Compound & Space group & Case & Theory & Result & expt. \\
\hline
Sc$_3$Ge$_4$ & Cmcm, #63 & - & r2SCAN & D$_{calc}$ 5.32 g/cm3; energy relative to the most stable decomposition products 26 meV/atom; atomisation energy per atom 4.68 eV atom⁻¹; total density of states (TDOS) at E$_F$ 0.30 per eV per atom & - \\
BiSnK$_2$ & Pbcm, #57 & (010) facet & r2SCAN & surface energy γ 0.31 J m-2 & - \\
CdMg$_2$Te$_3$ & Cc, #9 & (101) facet & r2SCAN+rVV10 & surface energy γ 0.44 J m-2 & - \\
ScSi (scandium monosilicide) & Pnma, #62 & (110) facet & r2SCAN & work function φ 3.78 eV & - \\
Si$_2$BP & I$\bar{4}$2d, #122 & - & derived from AMSET without the carriers' screening of phonons (r2SCAN's bands fitted to HSE06's, with spin-orbit coupling), and from the phonons' Boltzmann equation (r2SCAN) & dimensionless figure of merit at 600 K, optimised over electron concentration, with the phonon thermal conductivity scaled from 300 K 0.0336 & - \\
BeCdS$_2$ & I$\bar{4}$2d, #122 & - & AMSET without the carriers' screening of phonons (r2SCAN's bands fitted to HSE06's, with spin-orbit coupling) & Fröhlich scattering fraction for electrons in the impurity-free crystal at 900 K 97 %; n-type power factor anisotropy at 900 K (AMSET, best-axis peak over worst-axis value at the same doping) 1.6; peak n-type thermoelectric power factor S²σ at 900 K along the most favorable axis, from AMSET 4.3 μW/(cm K²); electrical conductivity σ calculated with AMSET for 10¹⁹ cm⁻³ electron doping at 900 K 33 S/cm; AMSET carrier mobility at an n-type doping level of 10¹⁹ cm⁻³ and T = 900 K 21 cm²/Vs & - \\
InYBa$_2$Se$_5$ & Cmc2$_1$, #36 & - & HSE06 & calculated energy band gap 2.04 eV & band gap = 2.31 eV (powder, diffuse reflectance) \\
TiOBr (titanium oxybromide) & Pmmn, #59 & - & r2SCAN+D4 & G 24 GPa; Young's modulus 59 GPa & - \\
InSb$_2$S$_3$ & P$\bar{3}$m1, #164 & - & r2SCAN+rVV10 & G 10 GPa; Young's modulus 27 GPa & - \\
Pb$_3$CuZr$_5$ & P6$_3$/mcm, #193 & - & r2SCAN & B$_0$ 110 GPa & - \\
AlKRb$_2$F$_6$ & Fm$\bar{3}$m, #225 & - & r2SCAN & energy of the next band above the CBM at the same k-point, relative to the CBM 2.20 eV; minimum VB1–VB2 splitting over states near the VBM 0.00 eV; effective hole mass m$_h$* along the direction of smallest mass 11.09 m_e; m$_h$* along the heaviest direction 11.09 m_e; abs(E$_v$↑ − E$_v$↓) 0.00 eV; vertical energy spacing from the valence band edge to the next band below 0.00 eV & - \\
Ba$_2$GeP$_2$ & P2$_1$/c, #14 & - & r2SCAN+rVV10 & magnetization M 0.00 μB/atom & - \\
BeZnTe$_2$ & P$\bar{4}$m2, #115 & - & r2SCAN & B$_0$ 54 GPa & - \\
HgInPSe & R3m & - & HSE06 & BTE-calculated a-axis lattice thermal conductivity κ$_L$ at T = 300 K at the HSE06 level 3.42 W/m-K; lattice contribution to the thermal conductivity along b at 300 K (Boltzmann transport, HSE06 hybrid functional) 3.42 W/m-K; lattice thermal conductivity along the c axis at 300 K (BTE, HSE06) 2.04 W/m-K; Λ$_{50}$ at 300 K (phonon BTE, HSE06) 21.3 nm; directionally averaged lattice thermal conductivity κ$_L$ of the isotopically pure crystal at 300 K from the HSE06 phonon BTE 2.97 W/m-K; four-phonon scattering rate normalized to the total rate for heat-carrying phonons at 300 K (BTE at the HSE06 level) 29.3 % & - \\
TcSb$_2$ & Pnnm, #58 & - & r2SCAN & atomic volume 22.4 Å3/atom & - \\
GaInAg$_2$O$_4$ & C2/m, #12 & - & r2SCAN & D$_{calc}$ 7.23 g/cm3; energy relative to the most stable decomposition products 28 meV/atom; atomisation energy per atom 4.10 eV atom⁻¹ & - \\